Ta2O5 (Pbam), ε_biax = +2.4% in the (010) plane; LDA; theoretical minimum direct band gap: 2.833 eV [experiment: unstrained Ta2O5 (Amm2): band gap = 4.0 eV (powder, diffuse reflectance)]